zincblende gallium arsenide (F-43m) was studied in HSE06, where its calculated direct gap E_g^dir equals 1.28 eV, its crystal density equals 5.24 g cm⁻³ and its energy above the convex hull of competing phases equals -451 meV atom⁻¹. As measured, GaAs (F-43m) has a band gap of 1.42 eV (zincblende, 300 K, spectroscopic ellipsometry) and a density of 5307 kg/m³ (cubic, single crystal).
Within HSE06, GeS₃Tl₂ (P-1) is found to have a calculated direct gap E_g^dir of 2.88 eV, a crystal density of 5.44 g cm⁻³ and an energy above the convex hull of competing phases of -6 meV atom⁻¹. As measured, it has a density of 5.66 g/cm³ (triclinic, directly measured density).
Within HSE06, defect chalcopyrite cadmium indium telluride (I-4) is found to have a calculated direct gap E_g^dir of 1.67 eV. Measurements on it find a smallest direct gap of 1.25 eV.
Tl2DyCl5 (Pnma) was studied in HSE06 (remark: 4f levels left out), where its calculated direct gap E_g^dir equals 4.48 eV and its calculated E_g (with SOC) equals 4.17 eV.